Simulation summary

Fe2CoPd (P4/mmm), -4.5% biaxial strain in the (001) plane by EAM (force field) → cell volume per atom 12 Å^3/atom
tetragonal SnPbO2 (P4mm), -2% uniaxial strain along [001] by PBE+D3 → cell volume per atom 19 Å^3/atom
In2Te5 (I4/m) by SCAN → cell volume per atom 35 Å^3/atom; vs experimental value: In2Te5 (C2/c): volume 35.19 Å³/atom (diffraction)
hexagonal CoTiSi (P-62m) by DFT (r2SCAN) → cell volume per atom 13 Å^3/atom
Al4SbAs3 (P-43m) by MACE-MPA-0+D3(BJ) (machine-learned potential) → cell volume per atom 24 Å^3/atom
orthorhombic PdTiSi2 (Pmc21), +1.5% biaxial strain in the (001) plane by DFT (PBEsol) → cell volume per atom 15 Å^3/atom
cubic NiPdSi (F-43m) by DFT-LDA → cell volume per atom 14 Å^3/atom
tetragonal Zn3S2Se (I-4m2), -0.5% biaxial strain in the (001) plane by DFT-LDA → cell volume per atom 20 Å^3/atom